QSGW run on wurtzite boron arsenide finished: minimum direct band gap (QSGW) = 3.52 eV [measured: BAs (F-43m): smallest direct gap = 4.12 eV (298 K, ellipsometry)]
QSGW run on Hg₂GeTe₄ (space group Pc, #7) finished: minimum direct band gap (QSGW) = 1.07 eV [measured: Hg2GeTe4 (I-4): band gap = 0.4 eV (polycrystal, Goldsmid-Sharp estimate from the measured Seebeck maximum)]